DFT results

Q: What does r2SCAN give for PtSr$_{2}$H$_{4}$ (No. 139) (+2% biaxial strain in the (001) plane)?
A: The average volume per atom is 15.1 Å³ per atom.

Task: estimate the HSE06+D3(BJ) result for LuSbI$_{6}$ (No. 5).
Answer: K$_{0}$ 15 GPa

Task: estimate the MACE-MPA-0 (machine-learned potential) result for PdIrSr$_{2}$N$_{2}$ (No. 47).
Answer: lowest Γ-point phonon frequency excluding acoustic modes (imaginary reported as negative) 50.15 1/cm

Task: estimate the r2SCAN result for ZnGeP2 (P-4m2) (+2% biaxial strain in the (001) plane).
Answer: average volume per atom 20.3 Å³ per atom
In the lab, unstrained ZnGeP2 (I-42d) shows a volume of 20.05 Å³/atom (diffraction).